Volume: theory against experiment

layered Li2MnO3 (C2/m). In the lab it is 8.32 Å³/atom (diffraction). Calculations give 8.663 Å³/atom with CHGNet 0.3.0 (machine-learned potential), 8.448 Å³/atom with MACE-MPA-0+D3(BJ) (machine-learned potential), 8.18 Å³/atom with r²SCAN, 8.595 Å³/atom with PET-OMat-S (machine-learned potential), 8.22 Å³/atom with r2SCAN+U, 8.44 Å³/atom with GGA-PBE, 7.783 Å³/atom with DFT-LDA and 8.16 Å³/atom with HSE.

B2 GdCu. In the lab it is 21.47 Å³/atom (diffraction). Calculations give 20.45 Å³/atom with GGA-PBEsol, 21.25 Å³/atom with r²SCAN, 21.67 Å³/atom with GGA-PBE and 21.54 Å³/atom with PET-OMat-S (machine-learned potential).

K2Ni2(SO4)3 (P213). Measurements give 12.55 Å³/atom (diffraction). Calculations give 12.59 Å³/atom with r2SCAN+U.

half-Heusler LiAlSi. In the lab it is 17.38 Å³/atom (diffraction). Calculations give 17.17 Å³/atom with HSE, 17.16 Å³/atom with revTPSS, 17.27 Å³/atom with r²SCAN, 17.04 Å³/atom with PBEsol+D3, 16.61 Å³/atom with DFT-LDA, 17.11 Å³/atom with GGA-PBEsol, 17.43 Å³/atom with GGA-PBE and 17.19 Å³/atom with r2SCAN+rVV10.

Sr2Sc2(B2O5)(BO3)2 (P-1). In the lab it is 11.60 Å³/atom (diffraction). Calculations give 11.61 Å³/atom with r²SCAN, 11.47 Å³/atom with r2SCAN0, 11.95 Å³/atom with GGA-PBE and 11.47 Å³/atom with r2SCAN+rVV10.

TlBO2 (P41). Experiment gives 15.91 Å³/atom (diffraction). Calculations give 16.15 Å³/atom with r²SCAN and 15.37 Å³/atom with r2SCAN+rVV10.

TmNi10Si2 (P4/nmm). Experiment gives 11.94 Å³/atom (diffraction). Calculations give 11.85 Å³/atom with GGA-PBE and 11.55 Å³/atom with r²SCAN.

Rb2GaSb2 (Pnma). In the lab it is 38.61 Å³/atom (diffraction). Calculations give 38.09 Å³/atom with r2SCAN+rVV10.

Mn5(TeO3)4Cl2 (P21/c). Measurements give 15.94 Å³/atom (293 K, diffraction). Calculations give 15.52 Å³/atom with r2SCAN+U+rVV10.

Tl2B2Se7 (C2/c). Measurements give 25.43 Å³/atom (diffraction). Calculations give 25.5 Å³/atom with HSE06+D3, 26.71 Å³/atom with r²SCAN and 25.5 Å³/atom with r2SCAN+rVV10.

Li2CuO2 (Immm). In the lab it is 9.62 Å³/atom (diffraction), 9.80 Å³/atom (diffraction) and 9.85 Å³/atom (diffraction). Calculations give 9.72 Å³/atom with HSE, 9.734 Å³/atom with GGA-PBEsol, 10.14 Å³/atom with SevenNet-l3i5 (machine-learned potential), 9.287 Å³/atom with DFT-LDA, 9.71 Å³/atom with r2SCAN+U, 10.12 Å³/atom with CHGNet 0.3.0 (machine-learned potential), 9.69 Å³/atom with r²SCAN and 10.08 Å³/atom with GGA-PBE.

Sc6WO12 (R-3). Measurements give 11.66 Å³/atom (diffraction). Calculations give 11.18 Å³/atom with GGA-PBEsol, 11.29 Å³/atom with HSE, 11.69 Å³/atom with SevenNet-0 (machine-learned potential), 11.24 Å³/atom with r2SCAN+rVV10, 11.33 Å³/atom with r²SCAN, 11.3 Å³/atom with SCAN+rVV10, 11.32 Å³/atom with PET-MAD-S 1.6 (machine-learned potential) and 10.9 Å³/atom with DFT-LDA.